Ga3AsSb2 (space group #36), (110) surface plane, film thickness 4.1 Å by r²SCAN → IP 5.49 eV
ordered Na0.5Li0.5Cl (space group #166), (11-20) surface plane, film thickness 9.4 Å by PBE+D3(BJ) → IP 6.40 eV
zinc-blende AlAs (space group #216), (110) surface plane, film thickness 6.1 Å by PBE0@PBE → IP 6.13 eV [expt.: AlAs (F-43m): ionisation energy = 6 eV]
2H-GaS, atomically thin sheet, thickness of 4 layers by HSE06@PBE → IP 6.19 eV [expt.: GaS (P63/mmc): ionisation energy = 6.5 eV (ultraviolet photoemission in ultrahigh vacuum)]
ScTeCl, Si substituting for Sc in a sheet, under +1% of biaxial strain in its plane, 8.33% Si by GGA-PBEsol (remark: doubtful) → IP 4.76 eV
WS2 (space group #194), atomically thin sheet, thickness of 3 layers by rev-vdW-DF2 → IP 5.36 eV [expt.: WS2 (R3m): ionisation energy = 5.74 eV (film, 1 layer)]
In4GaP3Sb2 (space group #160), (11-20) surface plane, film thickness 4.3 Å by GGA-PBEsol → IP 5.21 eV
BiSbSTe2 (space group #12), atomically thin sheet, 1-layer by PBE+D3 → IP 4.53 eV
TiGeO4 (space group #65), (010) surface plane, film thickness 16.3 Å by GGA-PBE → IP 7.60 eV
rutile GeO2, (001) surface plane, film thickness 7.2 Å by PBEsol+D3(BJ) → IP 6.95 eV
CuGaPCl (space group #160), (11-20) surface plane, film thickness 7.7 Å by revPBE+D3(BJ) → IP 5.13 eV
BeZnO2 (space group #122), (110) surface plane, film thickness 4.6 Å by GGA-PBE → IP 6.24 eV
ordered Cd0.5Hg0.5Te (space group #26), (110) surface plane, film thickness 4.0 Å by GGA-PBEsol → IP 5.18 eV
antifluorite Na2S (space group #225), (111) surface plane, film thickness 7.5 Å by HSE03 → IP 4.54 eV
MgCd2O3 (space group #156), (11-20) surface plane, film thickness 3.4 Å by GGA-PBEsol → IP 5.68 eV
Zn2SiO4 (space group #55), (010) surface plane, film thickness 9.4 Å by LDA → IP 5.78 eV